| formula | space group | case | experiment | method | remark | result |
|---|---|---|---|---|---|---|
| K4HI3 | Pm-3m | - | - | AM05 | doubtful | hole effective mass (harmonic mean over directions) 5.284 m_0 |
| NaCl-type strontium monoselenide | - | - | volume 30.23 Å³/atom (diffraction) | DFT (PBE) | - | volume per atom 31.4 Å³/atom |
| ZnHgSTe | R3m, #160 | - | - | HSEsol | - | calculated smallest direct gap 0.468 eV |
| Al₂GaN₃ | P3m1, #156 | - | - | DFT (PBE) | - | E_form -1.08 eV per atom |
| germanium oxide | I4₁/amd, #141 | - | GeO2 (P42/mnm): volume 9.26 Å³/atom (diffraction) | PET-OMAD-S (machine-learned potential) | - | volume per atom 10.5 Å³/atom |
| zinc blende aluminium phosphide | F-43m, #216 | (110) biaxial strain, ε = -0.8% | unstrained AlP (zincblende, F-43m): thermal conductivity 90 W/(m K) (298 K) | DFT (PBEsol) | - | lowest ω_opt(Γ) (< 0 if imaginary) 438.5 cm-1; average lattice thermal conductivity at 300 K 85.06 W/m-K; average κL at 300 K (isotopically pure) 85.06 W/m-K |
| rock salt scandium monoselenide | Fm-3m, #225 | - | - | DFT-LDA | - | bulk elastic modulus 99 GPa |
| NbTiN₂ | P-6m2, #187 | - | - | r2SCAN meta-GGA | - | lowest ω_opt(Γ) (< 0 if imaginary) 186.4 cm-1; basal-plane ρe-ph at 300 K 55.72 uOhm cm; 300 K lattice-scattering resistivity along c 115.7 uOhm cm; dimensionless electron–phonon coupling λel-ph 0.787; average distance an electron travels between collisions at 300 K 2.521 nm |